Computed values

SnSi5Ge6 (P3m1) by DFT (PBEsol) => E_form 0.06 eV per atom
InBNP (P3m1, No. 156) by PET-OMat-S (machine-learned potential) => c44 32.51 GPa, Poisson's ratio from the Hill-averaged bulk and shear moduli 0.292, longitudinal sound speed in the polycrystalline material 6.328 km/s, transverse sound velocity vt of the polycrystalline aggregate 3.428 km/s, Debye characteristic temperature from elastic data 471.2 K
K2ClBr (R-3m, No. 166), ε_[11-20] = -1.5%, uniaxial by HSE06@PBE => calculated lowest direct bandgap 5.591 eV
Li2Sn2C3 (R3m, No. 160), (0001) plane strained biaxially by +1.6% by PW91 => N(E) within ~0.2 eV of EF 0.348 states/eV per atom
SrSnS3 (R3m, No. 160) by rev-vdW-DF2 => electron effective mass 0.25 m_e
α-Si3N4 (P31c), -1.6% biaxial strain in the (0001) plane by DFT (PBEsol) (remark: without LO-TO splitting) => highest phonon wavenumber at q = 0 (without LO–TO splitting) 1038 cm^-1 [expt.: unstrained Si3N4 (P31c): highest zone-centre phonon 1034 cm⁻¹ (powder, Raman spectroscopy at room temperature)]
Gd2Cu2Pb (P4/mbm, No. 127) by PBE+U => magnetic moment per atom 0.00 μB per atom
Sn5Ge11 (Pmm2), +1.5% biaxial strain in the (010) plane, other dimensions held by MACE-MPA-0 (machine-learned potential) => strain energy 4.315 meV atom⁻¹, half-trace of the in-plane stress tensor (compression negative) 1.653 GPa
Hg2Sn2S2TeSe (Pmm2, No. 25) by HSE06 hybrid DFT => calculated band gap 0.00 eV
In2Ga2AlN5 (I-4m2) by GFN1-xTB (tight binding) => mean atomic volume 14.4 Å3/atom
WMoSe4 (P-6m2, No. 187) by GW (G₀W₀@PBE) => calculated lowest direct bandgap 1.793 eV [expt.: WMoSe4 (alloy, P63/mmc): smallest direct gap 1.6 eV (80 K, reflectance)]
Ge2Si (P3m1, No. 156) by Tersoff (force field) => mean atomic volume 21.7 Å3/atom